DFT results

When MgScAu2 (P6_3/mmc, hexagonal) is calculated with r2SCAN, the mean atomic volume is 19.2 Å^3/atom.
We ran r2SCAN on NaLiZnTe2 (P3m1, trigonal) and found that its lowest zone-centre optic mode frequency (negative when imaginary) is 53.80 cm⁻¹, its orientationally averaged electronic relative permittivity ε_r,∞ is 6.011 and its n_avg (long-wavelength limit, mean over directions) is 2.452.
When Zr2MgAl (Cmmm) is calculated with MS-PBEl, the E_f is -0.19 eV per atom.
We ran LDA on Cs2ScAlTe4 (C2) (+3% biaxial strain in the (001) plane) and found that its computed min. direct gap is 1.887 eV.
We ran HSE06 on LaScP (I4/mmm, tetragonal) and found that its mean density of states in a window of roughly ±0.2 eV centred on E_F is 0.753 states/eV per atom.
When CuGePSe (R3m, rhombohedral) is calculated with PET-OMat-S (machine-learned potential), the lowest zone-centre optic mode frequency (negative when imaginary) is 58.35 cm⁻¹.
When Cs2O8IBr (I-4m2, tetragonal) ((001) biaxial strain, ε = +1%) is calculated with PBEsol, the lowest zone-centre optic mode frequency (negative when imaginary) is -38.06 cm⁻¹, the orientationally averaged electronic relative permittivity ε_r,∞ is 2.583, the n_avg (long-wavelength limit, mean over directions) is 1.607 and the optical birefringence (extraordinary minus ordinary) is -0.007.
We ran SG4 on InGa2S2 (R3m, rhombohedral) and found that its mean atomic volume is 19.7 Å^3/atom.
When Cu3Au-type MnPt3 is calculated with PBEsol, the net magnetization is 1.05 μB per atom. In experiments on it, the saturation moment per atom is 1.01 μB (Cu3Au type, 0 K, ordered state).
We ran MACE-MPA-0 (machine-learned potential) on InAsO3 (R3m, rhombohedral) and found that its mean atomic volume is 16.1 Å^3/atom.
We ran PBEsol on Sr2AuAs (Fm-3m, cubic) and found that its mean atomic volume is 26.5 Å^3/atom.
When ZrPt2Ni (P4/mmm, tetragonal) is calculated with PBEsol, the computed energy gap is 0.00 eV.
When TaGaSeCl4 (C2, monoclinic) is calculated with rVV10, the mean atomic volume is 26.8 Å^3/atom.
We ran PBEsol on Ti3Ir2ZnGa2Al (Amm2) and found that its electron-phonon resistivity at 300 K is 79.2 μΩ-cm.
We ran WC on TaNb3BC3 (Cm, monoclinic) (remark: doubtful: it includes the strain energy of another functional's geometry) and found that its E_f is -0.24 eV per atom.
When Sr3AsIBr2 (P4/mmm, tetragonal) is calculated with LDA, the bulk modulus B is 36 GPa.
When Sr2ZnO2ClBr (I4mm, tetragonal) is calculated with r2SCAN, the a-axis length is 4.072 Å, the cell parameter along the c axis is 16.17 Å, the ρ is 4.805 g/cc and the ⟨d_NN⟩ is 2.438 Å.
We ran PBEsol on Cr3N2 (R-3m, rhombohedral) (remark: doubtful) and found that its mean atomic volume is 9.1 Å^3/atom.
We ran PBEsol on MgY2Rh2 (Immm, orthorhombic) (under an applied pressure of 6 GPa) and found that its mean density of states in a window of roughly ±0.2 eV centred on E_F is 0.523 states/eV per atom.
We ran HSE06+D3(BJ) on AsFCl2 (Cm, monoclinic) (under an applied pressure of 6 GPa) and found that its computed energy gap is 3.98 eV.
When TiGeO4 (P-42_1m, tetragonal) is calculated with HSE06, the computed min. direct gap is 3.263 eV.
When Cs2NaHgF6 (Fm-3m) (at 4 GPa) is calculated with PBEsol, the mean atomic volume is 16.5 Å^3/atom.
When CsNaPdH2 (I4mm, tetragonal) (+1.5% biaxial strain in (001), no Poisson relaxation) is calculated with r2SCAN+D3(BJ)-ATM, the lowest zone-centre optic mode frequency (negative when imaginary) is -32.34 cm⁻¹.
We ran TM on Au2CuSn (R3m, rhombohedral) and found that its mean density of states in a window of roughly ±0.2 eV centred on E_F is 0.348 states/eV per atom and its avg. Fermi velocity v_F is 9.625 10⁵ m/s.
We ran PBEsol on NbW2TiC4 (Cmm2) and found that its electron-phonon resistivity at 300 K is 62.8 μΩ-cm.
We ran LDA on Ag3AuO2 (R-3m, rhombohedral) (remark: doubtful: it relaxed to a cell whose proportions differ from the given one's by over 8%) and found that its mean atomic volume is 16.5 Å^3/atom.
We ran mBEEF on CoPdPt2Ni4Ge2Si2 (I4mm, tetragonal) and found that its mean density of states in a window of roughly ±0.4 eV centred on E_F is 0.364 states/eV per atom and its alloy formation enthalpy from the P4mm parent compounds PdPtNi2GeSi and CoPtNi2GeSi is -3.429 meV per atom.
When ZrIr2Fe (P4/mmm, tetragonal) is calculated with vdW-DF-cx, the net magnetization is 0.45 μB per atom.
When SrHg2Al2 (I4/mmm) is calculated with PBEsol, the E_f is -0.38 eV per atom.
When SrHfAu2 (P4/mmm, tetragonal) is calculated with HISS (remark: doubtful), the avg. Fermi velocity v_F is 5.350 10⁵ m/s.
We ran r2SCAN on InVO4 (I41/a) (remark: without LO-TO splitting) and found that its highest optical phonon frequency at Γ is 833 cm⁻¹. Experiment gives InVO4 (Cmcm) a highest zone-centre phonon of 918 cm⁻¹ (Raman).
When ZnHfN2 (P3m1, trigonal) (uniaxial [0001] strain of +3%) is calculated with GW (G0W0 from r2SCAN), the computed energy gap is 3.12 eV.